First-principles data

A thin (100)-oriented layer of CaMn2NP (slab thickness of about 7 Å, indexed in the ordered cell, Mn atoms nearest the surface replaced with Zn) was studied in DFT-PBEsol, where its computed band gap equals 0.00 eV.
Nb8N in P4_2/mnm, #136 was studied in DFT-HSE06, where its density of states within about 0.4 eV of the Fermi level equals 0.684 states/eV per atom.
Neutral H at an interstitial site (H_i) in Mg2IrAl3 in R-3m, #166 (periodic cell with 24 atoms) was studied in DFT-r2SCAN, where its largest shift of a host atom equals 0.090 Å.
the CoAgCu4 (110) surface in P4mm, #99 (5.5 Å slab) was studied in HISS, where its computed band gap equals 0.00 eV.
An ultrathin sheet of dehydroxylated pyrophyllite (Al2Si4O11) (2-layer stack) was studied in vdW-DF-C09, where its computed smallest direct gap equals 4.500 eV.
The (11-20) surface of BaMgZn2Ga2 in P-3m1 (4.4 Å film) was studied in DFT-PBEsol, where its density of states within about 0.2 eV of the Fermi level equals 0.509 states/eV per atom.
Ni12ZnGe3 in Im-3m, #229 was studied in DFT-PBEsol, where its energy of formation equals -0.29 eV per atom.
Within rMS-RPBEl, W on the vanadium site (W_V) (site 1 of 2) in TiTaV2O6 in R3, #146 (site fraction 1/8) (remark: doubtful: the average over energy may be far from the value at the Fermi level itself, and can even change the other way) is found to have a density of states within about 0.4 eV of the Fermi level of 0.297 states/eV per atom.
A neutral Ti monovacancy (V_Ti) (next to 8 Cu and 4 Ti) in Ti3AgCu4 in Pmm2, #25 (32-atom supercell, referenced to the pure elements) was studied in DFT-PBEsol, where its defect formation energy equals 1.94 eV.
P on the N site (P_N) in AgH4WNS4 in I-4, #82 (site fraction 1/4) was studied in vdW-DF (remark: doubtful: it includes the strain energy of another functional's geometry), where its substitution energy equals 1.98 eV.
Within r2SCAN+rVV10, the Co4Ni5 (100) surface in I4/mmm, #139 (14.7 Å slab) is found to have a density of states within about 0.2 eV of the Fermi level of 0.942 states/eV per atom, a spin polarisation near the Fermi level of -71.33 % and a largest spin moment on one atom of 2.119 μB.
Within DFT-r2SCAN, a neutral Sn-on-Si antisite (Sn_Si) (site 1 of 3) in ordered Sn0.4375Ge0.375Si0.1875 in Pm, #6 (periodic cell with 32 atoms) is found to have a mean outward shift of the defect site's first shell of neighbours of 0.179 Å and a largest shift of a host atom of 0.217 Å.
Within r2SCAN+D3(BJ)-ATM, Y4GaAsS2 in P2/m, #10 is found to have a density of states within about 0.4 eV of the Fermi level of 0.283 states/eV per atom.
Within DFT-HSE06, the L12 TiIr3 (111) surface in Pm-3m, #221 (4.4 Å slab) (remark: doubtful: it includes the strain energy of another functional's geometry) is found to have a surface energy of 2.71 J/m².
the Ag3Cu (11-20) surface in R-3m, #166 (12.7 Å slab) was studied in DFT-r2SCAN, where its mean distance to the nearest neighbour equals 2.657 Å, its distance between the film's outermost nuclei equals 11.52 Å and its shortest distance between two atoms equals 2.440 Å.
Within AM05, a neutral F monovacancy (V_F) (4-fold site) in CaF2 (calcium fluoride) in P-62m, #189 (periodic cell with 54 atoms) is found to have a net spin moment of the cell of 1 μB and a largest spin moment on one atom of 0.136 μB.
Mo6PtAl in P-4m2, #115 was studied in DFT-r2SCAN, where its density of states within about 0.4 eV of the Fermi level equals 0.726 states/eV per atom.
Within DFT-PBEsol, TiIrPdCu in F-43m, #216 is found to have a lattice constant a of 6.034 Å.
Within TASK, neutral interstitial H (H_i) in K2HN3C3O3 in Cmcm, #63 (periodic cell with 24 atoms) is found to have a computed widest gap near the Fermi level of 4.110 eV and a computed gap between filled and empty levels of 1.313 eV. Experimentally, undoped K2HN3C3O3 (Cmcm) has an optical gap of 4.94 eV (UV absorption cut-off edge).
Within DFT-r2SCAN, W5Mo4 in C2/m, #12 is found to have a volume of 15.8 Å³ per atom.
the HfTa6Mo2 (100) surface in C2/m, #12 (9.8 Å slab) was studied in rev-vdW-DF2, where its density of states within about 0.2 eV of the Fermi level equals 1.090 states/eV per atom.
A neutral In monovacancy (V_In) in FrInO2 in I-42d, #122 (periodic cell with 32 atoms) was studied in r2SCAN+D3(BJ), where its net spin moment of the cell equals 3 μB and its largest spin moment on one atom equals 0.660 μB.
Within MACE-MPA-0 (machine-learned potential), Ti3CN2 in P4/nmm, #129 is found to have a shear modulus (Hill average) of 185.7 GPa, a Young's modulus (Hill average) of 451.2 GPa, an elastic constant C11 of 503.9 GPa, an elastic constant C12 of 175.8 GPa, an elastic constant C13 of 110.9 GPa and an elastic constant C33 of 570.4 GPa.
Within SevenNet-l3i5 (machine-learned potential), TiCoAl in P6_3/mmc, #194 is found to have an energy of formation of -0.53 eV per atom.